DFT results

SnO2 (P63/mmc) by WC → V/N 29.9 A^3/atom; vs experiment: SnO2 (P42/mnm): volume 11.91 Å³/atom (diffraction)
Sr2GdAu8Sn3 (Pnnm) by PBE+U → a-axis lattice constant 9.838 angstrom, unit cell dimension b 14.08 angstrom, unit-cell edge length c 4.769 angstrom
ordered Sb2S1.5Se1.5 (P2/m, monoclinic) by r2SCAN+D3(BJ) → average of the 6 shortest interatomic distances from the Sb site 2.829 angstrom
barium manganese chromium oxide (Ba2MnCrO6) (P4/mmm, tetragonal) by MACE-MPA-0 (machine-learned potential) (remark: not the ground state) → elastic stiffness c44 79.77 GPa
LuNbO2Se2 (P-4m2), at 4 GPa by LDA → a-axis lattice constant 3.454 angstrom, unit-cell edge length c 8.736 angstrom, volumetric mass density 7.293 g/cm^3, mean nearest-neighbor separation 2.230 angstrom, shortest Se–X distance (X in the first shell) 2.410 angstrom, longest Se bond length in the first coordination shell 2.410 angstrom
ordered Mg0.2Zn0.8O (I-4m2, tetragonal), ε_biax = +2% in the (110) plane by PBEsol → a-axis lattice constant 3.218 angstrom, unit-cell edge length c 23.09 angstrom, volumetric mass density 5.089 g/cm^3, mean nearest-neighbor separation 1.978 angstrom, shortest O–X distance (X in the first shell) 1.972 angstrom, longest O bond length in the first coordination shell 1.985 angstrom
layered Li2MnO3, pressurized to 6 GPa by LDA → V/N 7.5 A^3/atom; vs experiment: Li2MnO3 (C2/m) at ambient pressure: volume 8.32 Å³/atom (diffraction)
ordered Ta0.5Nb0.5As0.25P0.75 (C2, monoclinic), [010] axis strained uniaxially by -3% by PBEsol → V/N 15.7 A^3/atom
NaYF4 (R-3m) by PET-MAD-S 1.6 (machine-learned potential) → E_f -3.97 eV atom⁻¹; vs experiment: NaYF4 (alloy, P-6): formation enthalpy -2311 kJ/mol, or -3.992 eV/atom (298 K, oxide melt solution calorimetry)
rutile magnesium difluoride, ε_biax = +1% in the (001) plane by GW (G₀W₀@PBE) → computed min. direct gap 11.30 eV; vs experiment: unstrained MgF2 (P42/mnm): band gap 12.4 eV (reflectance)
Ga3As2N, ultrathin sheet, in the Ga3P2N lattice by r2SCAN → computed VBM–CBM gap 1.26 eV
hafnium zirconium titanium nitride (Hf2Zr3TiN6) (Cm, monoclinic) by PBE (remark: doubtful: it includes the strain energy of another functional's geometry) → E_f -1.72 eV atom⁻¹
Ni3Au4 intermetallic (Cm, monoclinic), FM spin arrangement by WC → V/N 14.5 A^3/atom
hafnium scandium nitride (HfSc3N4) (Pm-3m, cubic) by PBE → K0 221 GPa
Ga2Al2N3As (P3m1), +2% uniaxial strain along [11-20] by PBE → a-axis lattice constant 3.328 angstrom, unit-cell edge length c 11.33 angstrom, volumetric mass density 4.688 g/cm^3, mean nearest-neighbor separation 2.013 angstrom, shortest Ga–X distance (X in the first shell) 1.987 angstrom, longest Ga bond length in the first coordination shell 2.025 angstrom
TiSSe (P3m1) by optB88-vdW → V/N 21.0 A^3/atom
Fe2Co2N (P4/mmm), at 10 GPa by SevenNet-l3i5 (machine-learned potential) → V/N 9.6 A^3/atom
MgGeN2 (R-3m) by PBE0@PBE → computed VBM–CBM gap 4.34 eV; vs experiment: MgGeN2 (Pna21): band gap 4.28 eV (film, optical transmittance)
LaCu4Ni intermetallic (Cmmm, orthorhombic) by PBEsol → density of states within about 0.2 eV of the Fermi energy 0.535 states/eV per atom
SiC (Imm2) by RPBE → V/N 11.0 A^3/atom; vs experiment: SiC (24-layer polytype, R3m): volume 10.37 Å³/atom (diffraction)
lanthanum lead hafnium oxide (La2PbHfO6) (P4/mmm, tetragonal) by r2SCAN (remark: doubtful) → mean nearest-neighbor separation 2.254 angstrom, unit-cell edge length c 8.598 angstrom, average of the 6 shortest interatomic distances from the Hf site 2.074 angstrom
ditantalum pentoxide (I4/mmm, tetragonal) by LAK (remark: doubtful: it includes the strain energy of another functional's geometry) → energy difference ΔE with respect to the Pmm2 phase 125.3 meV per atom
sodium tetrathioarsenate (I-43m, cubic) by revTPSS → V/N 21.9 A^3/atom
ZrSi2O6 (C2, monoclinic) by PBE → volumetric mass density 2.748 g/cm^3, mean nearest-neighbor separation 1.667 angstrom, a-axis lattice constant 9.977 angstrom, unit cell dimension b 5.003 angstrom, unit-cell edge length c 5.898 angstrom, lattice angle β of the conventional cell 91.81 °
Mo3Al intermetallic (Fm-3m, cubic) by SevenNet-l3i5 (machine-learned potential) → K0 224 GPa
Li2PbSn (P4/mmm), +3% uniaxial strain along [110] by vdW-DF-cx → lowest optical-branch frequency at the BZ center (negative for an imaginary mode) -26.18 cm^-1
Li2VGaO4 (P2/m) by SevenNet-0 (machine-learned potential) (remark: without LO-TO splitting) → ω_max(Γ) 531 cm^-1
lithium sodium copper selenide (LiNa2CuSe2) (P-6m2, hexagonal), ε_biax = +1% in the (0001) plane by PBEsol → out-of-plane strain normal to (0001) -1.086 %
transjordanite (dinickel phosphide), [0001] axis strained uniaxially by -3.6% by RPBE → density of states within about 0.2 eV of the Fermi energy 0.623 states/eV per atom
tetragonal lead(II) titanate (P4mm, tetragonal), [001] axis strained uniaxially by +1% by GW (G₀W₀@PBE) → computed VBM–CBM gap 3.50 eV
In3P2As (P3m1, trigonal), ε_biax = +0.75% in the (0001) plane by PET-OMat-S+D3(BJ) (machine-learned potential) → lowest optical-branch frequency at the BZ center (negative for an imaginary mode) 40.40 cm^-1
SnSi5Ge6 (P3m1, trigonal) by r2SCAN → a-axis lattice constant 3.967 angstrom, unit-cell edge length c 19.74 angstrom, volumetric mass density 4.290 g/cm^3, mean nearest-neighbor separation 2.423 angstrom